Simulation summary

Mg7NiTa16O48 (Fmmm); HSE06 hybrid DFT; enthalpy of formation -2.93 eV/atom
BaCaBi3 (Pnna), (101) surface; r2SCAN meta-GGA; r²SCAN adsorption energy E_ads of molecularly adsorbed NH3 -0.89 eV
Ba2CuO2I (P2_1/m); r2SCAN meta-GGA; enthalpy of formation -2.15 eV/atom
Sr3AgSn3 (C2/m); r2SCAN meta-GGA; enthalpy of formation -0.70 eV/atom
Ca2SnO4 (Fd-3m); HSE06 hybrid DFT; cell volume per atom 14.3 Å³/atom [measured: Ca2SnO4 (Pbam): volume 13.02 Å³/atom (diffraction)]
lanthanum orthoferrite (LaFeO3); r2SCAN meta-GGA; density 6.64 g cm⁻³; energy above the convex hull of competing phases -70 meV atom⁻¹; cohesive energy E_c 6.21 eV/atom [measured: density 6.705 g/cm³ (orthorhombic perovskite, Pbnm, powder, XRD Rietveld refinement)]
Sr4As2O(103) slab (I4/mmm); r²SCAN+rVV10; specific surface energy 0.86 J m-2
Ge23O44(AsO4) (C2); r²SCANh; enthalpy of formation -1.72 eV/atom